Cs2RbK3At6 [Cm] / N12 / average volume per atom 54.5 A^3/atom
AlB4N5 [Imm2] / PET-OMat-S+D3(BJ) (machine-learned potential) (remark: without LO-TO splitting) / highest Γ-point phonon frequency 1137 cm^-1
β-W-type Nb3In, +1% biaxial strain in the (110) plane / r²SCAN / mass density 8.720 g/cc / average nearest-neighbor distance 2.716 Å / smallest first-neighbour distance of niobium 2.616 Å / longest Nb bond length in the first coordination shell 3.311 Å / strain component in the direction normal to (110) -1.821 %
CaF2-type CoSi2, +2% biaxial strain in the (001) plane / GGA-PBEsol / average volume per atom 12.7 A^3/atom [measured: unstrained CoSi2 (Fm-3m): volume = 12.87 Å³/atom (diffraction)]
Ag2SiS3 [Imm2] / GGA-PBEsol (remark: doubtful: it relaxed to a cell whose proportions differ from the given one's by over 8%) / average volume per atom 20.4 A^3/atom
LaPd2Al [Pmmn] / r²SCAN+rVV10 / computed bandgap energy 0.00 eV
Ca3Y2ScPt6 [C2] / BEEF-vdW / computed bandgap energy 0.00 eV
Zr3Sb [Pm-3m] / rSCAN / heat of formation -0.47 eV atom⁻¹
Ge3C [R3m], -2.25% uniaxial strain along [11-20] / GFN1-xTB (tight binding) / average volume per atom 18.6 A^3/atom
inverse Heusler Co2NiGa / HSE (remark: doubtful: the cell is unstable against strain in DFT) / compression modulus 168 GPa
SrPb4Se5 [Immm] / r²SCAN / lowest zone-center optical phonon frequency (negative if imaginary) 35.50 cm^-1
Pt [Fm-3m] / GGA-PBEsol / electron-phonon interaction constant lambda 0.529 / mean free path of electrons at 300 K 5.948 nm [measured: electron–phonon coupling constant = 0.6 (empirical, from tunnelling, Tc and specific heat)]
Sc5Co4Fe [P4/mmm] / r²SCAN+rVV10 / electronic DOS in a window of about ±0.2 eV centered on the Fermi energy 0.529 states/eV per atom / spin polarization P close to the Fermi level -9.66 % / largest atomic spin magnetic moment 2.747 μB
In5GaP5As [P3m1] / r²SCAN+SOC / heat of formation -0.38 eV atom⁻¹
BeZnPb2P2As2 [P1] / PET-OMat-S (machine-learned potential) (remark: without LO-TO splitting) / highest Γ-point phonon frequency 537 cm^-1
InGaP2 [P3m1] / PET-OMAD-S (machine-learned potential) / lattice thermal conductivity at 300 K, averaged over x, y and z 37.41 W m⁻¹ K⁻¹ / lattice thermal conductivity perpendicular to the c axis at 300 K 39.76 W m⁻¹ K⁻¹ / lattice contribution to the c-axis thermal conductivity at 300 K 32.71 W m⁻¹ K⁻¹ / directionally averaged lattice thermal conductivity at 300 K without isotope scattering 38.39 W m⁻¹ K⁻¹